{"compound": "baddeleyite-type TiO2", "space_group": "P21/c", "method": "PBE", "mean atomic volume [Å³/atom]": 10.0, "measured": "volume = 8.68 Å³/atom (diffraction)"}
{"compound": "hcp Y", "space_group": "P63/mmc, #194", "system": "at 8 GPa", "method": "WC", "theoretical VBM–CBM gap [eV]": 0.00, "measured": "Y (α, P63/mmc) at ambient pressure: band gap = 0 eV (a metal, no gap)"}
{"compound": "KRbS3", "space_group": "Cmc21, #36", "method": "r2SCAN", "a [Å]": 7.518, "lattice constant b [Å]": 10.02, "c-axis length [Å]": 7.634, "crystallographic density D_x [g/cm3]": 2.549, "average distance from each atom to its closest neighbor [Å]": 2.544}
{"compound": "CuNiSbAs", "space_group": "P3m1, #156", "method": "PBEsol", "crystallographic density D_x [g/cm3]": 8.087, "average distance from each atom to its closest neighbor [Å]": 2.458, "a [Å]": 3.888, "c-axis length [Å]": 5.003, "average Ni-site bond length (8 nearest neighbors) [Å]": 2.508}
{"compound": "HfGe2TiO8", "space_group": "C2/m, #12", "system": "+1% biaxial strain in the (010) plane", "method": "HSE06", "theoretical VBM–CBM gap [eV]": 3.08}
{"compound": "MoWS4", "system": "ultrathin sheet", "method": "optB88-vdW", "minimum optical phonon frequency ω_min at the Γ point (imaginary modes negative) [cm-1]": 139.4}
{"compound": "Al4P2AsSb", "space_group": "Cm", "method": "LDA", "mean atomic volume [Å³/atom]": 22.8}
{"compound": "OsCaO2Se", "space_group": "P4/mmm, #123", "system": "at 9 GPa", "method": "r2SCAN", "theoretical VBM–CBM gap [eV]": 0.00}
{"compound": "NiMnPtFe", "space_group": "Pmmm, #47", "method": "r2SCAN", "theoretical VBM–CBM gap [eV]": 0.00}
{"compound": "Hf2SrPbO6", "space_group": "Pmm2, #25", "method": "PBE", "remark": "doubtful", "average electron effective mass [m_0]": 1.06}
{"compound": "inverse spinel MgGa2O4", "space_group": "Imma", "method": "PBE", "mean atomic volume [Å³/atom]": 10.5}
{"compound": "ScGaCu2O4", "space_group": "P-3m1, #164", "method": "SevenNet-0 (machine-learned potential)", "heat of formation [eV per atom]": -1.86}
{"compound": "Na5Cl4Br", "space_group": "R-3m, #166", "method": "PBE0", "theoretical VBM–CBM gap [eV]": 6.26}
{"compound": "Cd2AsI", "space_group": "R-3m, #166", "method": "MACE-MPA-0 (machine-learned potential)", "elastic constant C44 [GPa]": 4.43, "polycrystalline Poisson's ratio ν (Hill average)": 0.424, "isotropic aggregate V_P [km s⁻¹]": 2.702, "polycrystalline shear wave velocity [km s⁻¹]": 0.981, "Debye temperature (elastic) [K]": 109.2}
{"compound": "wurtzite ZnS", "method": "PBE", "bulk modulus [GPa]": 68, "measured": "bulk modulus = 76 GPa (single crystal)"}
{"compound": "Mn2DyGe", "space_group": "Pnma, #62", "method": "PBE", "heat of formation [eV per atom]": -0.18}